Task: estimate the PET-OMAD-S (machine-learned potential) result for ordered HgS0.5Se0.5 (P3m1, trigonal).
Answer: formation energy -0.19 eV per atom

Task: estimate the MACE-MPA-0 (machine-learned potential) result for wurtzite indium antimonide (P6_3mc, hexagonal) (at a pressure of 3 GPa).
Answer: volume 33.8 Å³ per atom
When InSb (F-43m) at ambient pressure is measured, the volume is 33.85 Å³/atom (diffraction).

Task: estimate the HSE06 hybrid DFT result for ordered CdS0.5Se0.5 (P-4m2, tetragonal) (P-4m2-type order, 67% pairs of dissimilar atoms).
Answer: calculated band gap 1.75 eV

Task: estimate the rigid-ion Morse (force field) result for GeTi2O6 (C222, orthorhombic).
Answer: shear modulus (Hill average) 18.60 GPa and Young's modulus (Hill average) 52.47 GPa

Q: What does DFT (PBEsol) give for Pb2CdSSe2 (Immm, orthorhombic) (remark: doubtful: the gap is so narrow that the bands may be inverted)?
A: The mean electron effective mass is 0.16 electron masses.

Q: What does DFT (PBEsol) give for rhombohedral rubidium germanium iodide (+3% biaxial strain in (10-10), no Poisson relaxation) (remark: doubtful: the k-mesh, or the interpolation on it, may be too coarse)?
A: The mean distance to the nearest neighbour is 3.032 Å, the shortest distance from I to its first shell of neighbours is 2.806 Å and the longest distance from I to its first shell of neighbours is 3.169 Å.

Q: What does SevenNet-l3i5 (machine-learned potential) give for aluminum hafnium zirconium carbide (Al4HfZrC5) (R3m, rhombohedral)?
A: The bulk modulus is 176 GPa.

Q: What does r2SCAN meta-GGA give for a nanosheet of ordered W0.5Mo0.5S2?
A: The ionization potential is 6.04 eV.